Simulation summary

At the r2SCAN level, NbRhPt<sub>3</sub> (space group Cmcm) shows a volume of 15.3 Å³/atom.
At the optPBE-vdW level, MnPd<sub>14</sub>Ag (space group P4/mmm) shows a DOS near E<sub>F</sub> (about ±0.4 eV) of 1.425 states/eV per atom, a spin polarisation in the vicinity of the Fermi level of 3.92 % and a largest atomic spin magnetic moment of 3.922 μ_B.
At the optB88-vdW level, Se at the S position (site 2 of 8) in ordered Hf<sub>0.8</sub>Zr<sub>0.2</sub>S<sub>1.6</sub>Te<sub>0.4</sub> (space group P3m1) (1 in 24) (remark: doubtful: it includes the strain energy of another functional's geometry) shows a ΔE<sub>sub</sub> of 0.60 eV.
At the PBEsol level, Bi at the Ge position (site 6 of 6) in SnSi<sub>6</sub>CGe<sub>6</sub> (space group Cm) (1 in 18) shows a ΔE<sub>sub</sub> of 1.09 eV.
According to HSE06, KNO2 (space group P21/c) has an a of 4.578 angstrom, a length of lattice vector b of 9.570 angstrom, a c of 7.302 angstrom, a mass density of 1.888 g/cm3, a mean nearest-neighbour distance of 1.631 angstrom and a lattice angle β of the conventional cell of 110.7 degrees. Measurements on it find a = 4.401, b = 9.597, c = 6.982 Å (neutron powder diffraction, on the paper's own axes). Measurements on KNO2 (phase not stated) find a density of 1.915 g/cm³ (given as specific gravity).
According to r²SCAN+SOC, Ba<sub>3</sub>Pd<sub>7</sub>In<sub>2</sub>(100) surface (space group C2/m) (4.7 Å film) (remark: doubtful: it includes the strain energy of another functional's geometry) has a surface formation energy of 0.82 J/m2.
According to MACE-MPA-0 (machine-learned potential), GaBi<sub>2</sub> (space group I4/mmm) has a min. optical phonon freq. at Γ (imag. as negative) of 26.23 cm^-1.
At the r2SCAN level, the (100) surface of ErOs2Si2 (space group I4/mmm) (6.2 Å film) shows a DOS near E<sub>F</sub> (about ±0.2 eV) of 1.274 states/eV per atom, a spin polarisation in the vicinity of the Fermi level of -46.72 % and a largest atomic spin magnetic moment of 2.893 μ_B.
At the v2-sregTM level, the (100) surface of UCuSb2 (space group P4/nmm) (8.6 Å film) shows a total magnetic moment per atom of 0.63 μB per atom.
According to HSE06, a neutral Cr-on-Sc antisite defect in ScVCr<sub>2</sub>O<sub>6</sub> (space group R3) (40-atom cell) has a calculated widest DOS gap near the Fermi level E<sub>F</sub> of 2.866 eV, a calculated HOMO-LUMO energy gap ΔE<sub>HL</sub> of 2.866 eV, a total magnetization of the cell of 13 μ_B and a largest atomic spin magnetic moment of 2.619 μ_B.
According to HSE06, a neutral Ar interstitial defect in SrNiTeO<sub>6</sub> (space group P312) (27-atom cell) has a largest displacement of a host atom of 0.623 angstrom.
According to PBEsol, the (10-10) surface of Co2Ni2Cu (space group P-3m1) (6.4 Å film) has a work function Φ of 4.55 eV.
At the r²SCAN+rVV10 level, a neutral Ga-on-In antisite (site 1 of 2) in In2GaAl5N8 (space group Cm) (32-atom cell, from the pure elements) shows an E<sub>f</sub> of -1.44 eV.
According to r2SCAN, Cs<sub>2</sub>BaI<sub>4</sub>(010) surface (space group C2/m) (10.1 Å film) has a mean nearest-neighbour distance of 3.484 angstrom, a vertical distance between the film's topmost and bottommost nuclei of 8.036 angstrom and a shortest interatomic contact of 3.297 angstrom.
According to SevenNet-l3i5 (machine-learned potential), Mg<sub>2</sub>LaPt<sub>2</sub>(100) surface (space group I4/mmm) (8.1 Å film) has a surface formation energy of 0.78 J/m2.
According to PBEsol, Zn5In2Se8 (space group I-4m2) has a volume of 24.3 Å³/atom.
According to PET-OMat-S (machine-learned potential), Mo8Rh4Al3Ni (space group I4/mmm) has a polycrystalline shear wave velocity of 3.111 km s⁻¹ and a Debye characteristic temperature from elastic data of 422.7 K.
According to PBEsol, TiTa(100) surface (space group P4/nmm) (11.4 Å film) has a DOS near E<sub>F</sub> (about ±0.2 eV) of 1.533 states/eV per atom.
At the r²SCAN+rVV10 level, the neutral Se vacancy (site 1 of 6) in TaWMoSe<sub>6</sub> (space group Cm) (27-atom cell) shows an average outward movement of the atoms coordinating the defect site of -0.077 angstrom and a largest displacement of a host atom of 0.172 angstrom.
According to rVV10, a neutral Mo-on-Se antisite (site 4 of 4) in NbWMo2Se8 (space group Imm2) (24-atom cell, from the pure elements) has an E<sub>f</sub> of 3.58 eV.
At the r2SCAN level, the (10-10) surface of MnNi5 (space group P-62m) (11.1 Å film) shows a DOS near E<sub>F</sub> (about ±0.2 eV) of 0.805 states/eV per atom, a spin polarisation in the vicinity of the Fermi level of -54.56 % and a largest atomic spin magnetic moment of 3.639 μ_B.
At the r2SCAN level, NbVSi(001) surface (space group Pnma) (7.9 Å film) shows a surface formation energy of 2.94 J/m2.
At the HSE12s level, Ta at the Pd position in kotulskite (PdTe) (space group P6<sub>3</sub>/mmc) (1 in 16) shows a DOS near E<sub>F</sub> (about ±0.4 eV) of 0.477 states/eV per atom.
At the HSE06 level, In<sub>3</sub>Se<sub>4</sub> (space group C2/m) shows a DOS near E<sub>F</sub> (about ±0.2 eV) of 0.142 states/eV per atom.
At the HSE06 level, Ga<sub>3</sub>NAsSb(100) surface (space group Imm2) (3.7 Å film) (remark: doubtful: it includes the strain energy of another functional's geometry) shows a surface formation energy of 0.33 J/m2.
According to LDA, a neutral Nb-on-W antisite (site 3 of 3) in NbW3S5Se3 (space group P3m1) (36-atom cell, from the pure elements) (remark: doubtful: it includes the strain energy of another functional's geometry) has an E<sub>f</sub> of -0.86 eV.
According to HSE06, P at the Te position (site 2 of 2) in WMo<sub>2</sub>Se<sub>2</sub>Te<sub>4</sub> (space group P-6m2) (1 in 16) (remark: doubtful) has a total magnetization of the cell of 0.500 μ_B and a largest atomic spin magnetic moment of 0.086 μ_B.
At the HSE06 level, Ga<sub>3</sub>Al<sub>3</sub>As<sub>5</sub>Sb (space group Pm) shows a calculated widest DOS gap near the Fermi level E<sub>F</sub> of 1.161 eV and a calculated HOMO-LUMO energy gap ΔE<sub>HL</sub> of 1.161 eV.
According to r2SCAN, Ti<sub>3</sub>Ir<sub>2</sub>Ge<sub>3</sub>(10-10) surface (space group P-62m) (18.3 Å film) has a work function Φ of 4.64 eV.
According to r2SCAN, Sc<sub>4</sub>SbP<sub>2</sub>S (space group Cmmm) has an average distance between P and its 6 nearest neighbours of 2.718 angstrom.
At the HSE06 level, the (11-20) surface of Ni2Ga2Al (space group P-3m1) (8.0 Å film) shows a DOS near E<sub>F</sub> (about ±0.2 eV) of 0.324 states/eV per atom.
According to optB86b-vdW, Au at the Ni position in NiAl (space group I4<sub>1</sub>/amd) (1 in 18) has a DOS near E<sub>F</sub> (about ±0.4 eV) of 0.258 states/eV per atom.